DFT results

Measurements on Cd2SnO4 (Pbam) find a volume of 12.51 Å³/atom (diffraction). We ran r²SCAN on Cd2SnO4 (Pbam) and found that its volume is 13 A^3/atom. We ran WC on Cd2 Cu1 Sc3 Si2 Zn1 (Amm2) and found that its D(E) averaged from about 0.4 eV below to about 0.4 eV above E_F is 0.378 states/eV per atom. When a (10-10)-oriented V2 W1 surface (P63/mmc) (12.7 Å thick) is calculated with HSE12 (remark: doubtful: it includes the strain energy of another functional's geometry), the surface energy σ is 3.5 J m-2. We ran HSE06 on Zn substituting for Ga (site 2 of 3) in Y2RuNi3Ga4 (P-4m2) (1 in 16) and found that its substitution energy E_sub is 0.7 eV.